HSE06+D3 run on CuC2N3 (Cmcm), +2% biaxial strain in the (010) plane, other dimensions held (remark: without LO-TO splitting) finished: highest zone-center phonon frequency = 2494 cm⁻¹ [lab value: unstrained CuC2N3 (Cmcm): highest zone-centre phonon 2294 cm⁻¹ (powder, Raman and infrared spectroscopy)]
HSE06 hybrid DFT run on α-MgSO4, at 5 GPa finished: theoretical smallest direct gap = 8.304 eV
TASK run on Cu2ZnBr4 (P-42m), at 4.5 GPa finished: theoretical smallest direct gap = 2.490 eV
DFT (PBEsol) run on Ba2MgIn3 (Cm) finished: volume = 31.6 Å³ per atom
PET-OMAD-S (machine-learned potential) run on In2Al2PSb3 (P-4m2) finished: bulk modulus = 50 GPa
r2SCAN meta-GGA run on Sr6ZrO8 (Fm-3m), at 2 GPa finished: theoretical smallest direct gap = 4.387 eV
DFT-LDA run on CaCdGe (P4/nmm), on the lattice of CaMgGe finished: density of states within about 0.2 eV of the Fermi level = 0.225 states/eV per atom
HSE06 hybrid DFT run on FeCu4S4 (I-42m), +3% uniaxial strain along [001], other dimensions held finished: net magnetic moment = 0.44 μB per atom